G0W0 with spin-orbit coupling predicts that RbGeSiH (space group Pmn21) has a calculated VBM–CBM gap of 1.93 eV. HSE06+D3 predicts that C4H2N2S2 (space group P-1) has a calculated VBM–CBM gap of 4.32 eV. an optimally tuned hybrid with spin-orbit coupling gives CsLi(NH2)2 (space group P6222) a calculated VBM–CBM gap of 5.36 eV. PBE0 predicts that scheelite lanthanum niobate has a calculated VBM–CBM gap of 6.62 eV. When LaNbO4 (monoclinic fergusonite, C2/c) is measured, the band gap is 4.35 eV (powder, UV-vis diffuse reflectance). HSE06 gives rhombohedral silver bismuth selenide (space group R-3m) a calculated VBM–CBM gap of 0.70 eV. When AgBiSe2 (P-3m1) is measured, the band gap is 0.6 eV (at an unstated temperature). r2SCAN+rVV10 gives TaO2(OH) (space group Cc) a calculated VBM–CBM gap of 3.45 eV. When TaO2(OH) (phase not stated) is measured, the optical gap is 4.7 eV (powder, described as N-doped, UV-vis diffuse reflectance). r2SCAN predicts that SnSiN2 (space group Cmce) has a calculated VBM–CBM gap of 0.57 eV. HSE06 gives LiInGe2Se4 (space group C2/m) a calculated VBM–CBM gap of 0.40 eV. r2SCAN predicts that BaNiIn2 (space group Cmcm) has a calculated VBM–CBM gap of 0.00 eV. HSE06 predicts that Rb2TeS2 (space group Imm2) has a calculated VBM–CBM gap of 1.73 eV. r2SCAN predicts that Sc6RuTe2 (space group P-62m) has a calculated VBM–CBM gap of 0.00 eV. HSE06 gives PbIn2Se4 (space group R-3m) a calculated VBM–CBM gap of 0.65 eV. HSE06 predicts that K3Sn2O3Br (space group P-3m1) has a calculated VBM–CBM gap of 3.18 eV. DD-r2SCANH with spin-orbit coupling predicts that lithium zirconium nitride (Li2ZrN2) (space group P-3m1) has a calculated VBM–CBM gap of 3.06 eV. HSE06 predicts that AcCuSnSe3 (space group Cmcm) has a calculated VBM–CBM gap of 1.25 eV. r2SCAN gives ThSiSe (space group I4/mmm) a calculated VBM–CBM gap of 0.00 eV. HSE06 gives RbHgCrO4 (space group C2/m) a calculated VBM–CBM gap of 3.32 eV. r2SCAN gives TlAgS (space group Pnma) a calculated VBM–CBM gap of 0.66 eV. PBEsol gives SrRhP (space group P-6m2) a calculated VBM–CBM gap of 0.00 eV. r2SCAN+rVV10 gives hieratite (potassium hexafluorosilicate) a calculated VBM–CBM gap of 8.70 eV. As measured, it has an optical gap of 9.6 eV (powder, 7.3 K, exciton peak in synchrotron VUV luminescence excitation spectrum). r2SCAN+rVV10 gives Ta4VRu3 (space group P4/mmm) a calculated VBM–CBM gap of 0.00 eV. r2SCAN gives TaSb (space group P-6m2) a calculated VBM–CBM gap of 0.00 eV. HSE06 gives Mg2Si (space group Fm-3m) a calculated VBM–CBM gap of 0.56 eV. When Mg2Si (Fm-3m) is measured, the band gap is 0.77 eV (antifluorite, 0 K, indirect). HSE06 gives cubic cesium germanium bromide (space group Pm-3m) a calculated VBM–CBM gap of 1.02 eV.